Calculated properties

## Ag2CdGeS4 (I-4, tetragonal)
r2SCAN+rVV10 results
mean atomic volume: 22.7 A^3/atom

## ZrSi2 (Cmcm)
r²SCAN results
mean atomic volume: 16.8 A^3/atom
experiment: volume = 16.79 Å³/atom (diffraction)

## La3SnN (Pm-3m, cubic)
r2SCAN+rVV10 results
mean atomic volume: 26.4 A^3/atom

## Ca5GdF12 (R32, rhombohedral)
r²SCAN results
mean atomic volume: 13.4 A^3/atom

## Ag15InAl16Te8S24 (P1, triclinic)
r2SCANh results
mean atomic volume: 23.5 A^3/atom

## Pd20Sb7 (R-3)
r²SCAN results
mean atomic volume: 16.6 A^3/atom
experiment: volume = 16.22 Å³/atom (diffraction)

## Na5Au3Hf4O12 (C2/m)
r²SCAN results
mean atomic volume: 13.4 A^3/atom

## Cs15Ca16AuI16Br32 (Cm, monoclinic)
r2SCAN0 results
mean atomic volume: 39.5 A^3/atom